Simulation summary

At the DFT-r2SCAN level, a (3 1 0) slab of C1 N4 Ti5 (space group I4/m) shows a work function of 2.98 eV.

According to DFT-r2SCAN, aluminum arsenide (space group Pbam) has a formation energy of -0.58 eV/atom. In the lab, AlAs (F-43m) shows a formation enthalpy of -27.8 kcal/mol (298 K).

According to r2SCAN+U, alpha-Al2O3 (space group R-3c) has a theoretical least direct gap of 7.14 eV. Experiment gives Al2O3 (R-3c) a band gap of 8.7 eV (α, single crystal).

At the DFT-r2SCAN level, Ba2 S2 Se2 Zr1 (space group Pbam) shows a volume of 30.0 Å³/atom.

At the DFT-r2SCAN level, Ca1 Mg1 S2 (space group Pmmn) shows a bulk modulus of 69 GPa.

At the RPBE level, Cu4 Pt10 Ta1 (space group I4/m) (slab: large) (remark: +0.62 eV on another face) shows an adsorption energy of O less that of OH by RPBE of 0.86 eV.

According to DFT-HSE06, As3 B4 Sb1 (space group Pmn2$_1$) has a theoretical band gap of 1.54 eV.

According to DFT-HSE06, Bi1 Cs2 S2 (space group Pc) has a theoretical least direct gap of 2.29 eV.

According to r2SCAN+rVV10, CdSnAs2 (space group P3m1) has a volume of 28.3 Å³/atom.

According to a calculation of effective masses (r2SCAN on HSE06's structure, without spin-orbit coupling), As1 Ga16 In8 N23 (space group Pm) has a distance from the holes' edge to the other spin's of 0.00 eV.

According to PBEsol+U+V (U and V by linear response), Ac2AlVO6 (space group I4/mmm) (element: V) has a band gap by PBEsol+U+V of 3.19 eV.

At the r2SCAN+rVV10 level, CsNi10Sn2Te4 (space group P4/mmm) shows a formation energy of -0.29 eV/atom.

According to DFT-r2SCAN, C1 Tl2 Zr2 (space group P-3m1) has a density of 10.04 g/cm³, a cohesive energy of 5.14 eV/atom and a states at Fermi level of 0.345 per eV per atom.

According to DFT-r2SCAN, trisodium phosphate (space group P2$_1$3) has a formation energy of -2.32 eV/atom. In the lab, Na3PO4 (P-421c) shows a formation enthalpy of -1913.6 kJ/mol (298 K).

According to DFT-r2SCAN, Mo1 N2 Ni1 (space group P-6m2) has a volume of 10.9 Å³/atom.

At the DFT-r2SCAN level, a (0 1 0) slab of Ca2 Pt1 (space group Pnma) shows a work function of 2.74 eV.

At the DFT-r2SCAN level, a (0001) slab of C1 Lu5 Si3 (space group P6$_3$/mcm) shows a surface energy of 1.29 J/m2.

According to DFT-r2SCAN, the (010) surface of TiRu3O8 (space group Immm) has an adsorption energy of F by r2SCAN of -0.28 eV.

According to r2SCAN+D4, a (1 3 0) slab of gallium telluride (space group Cmc2$_1$) has a surface energy of 0.56 J/m2.

At the DFT-HSE06 level, Cu1 P1 S3 (space group P4$_2$/mnm) shows a theoretical least direct gap of 2.52 eV, a density of 2.87 g/cm³ and an energy above competing phases of -7 meV/atom. Experiment gives Cu1 P1 S3 (P42/mnm) a band gap of 2.2 eV (298 K, UV-vis diffuse reflectance).

According to DFT-HSE06, H1 Ir1 O2 (space group R-3m) has a volume of 9.3 Å³/atom.

At the r2SCAN+rVV10 level, luzonite-type InGa$_3$As$_4$ shows a shear modulus of 41 GPa and a Young's modulus of 103 GPa.

At the r2SCAN+rVV10 level, Nb2 Pb1 S4 Sn1 (space group P-3m1) shows a bulk modulus of 80 GPa.

At the DFT-r2SCAN level, B6 O12 U1 (space group R-3) shows a density of 2.57 g/cm³, an energy above competing phases of 100 meV/atom and a cohesive energy of 6.64 eV/atom.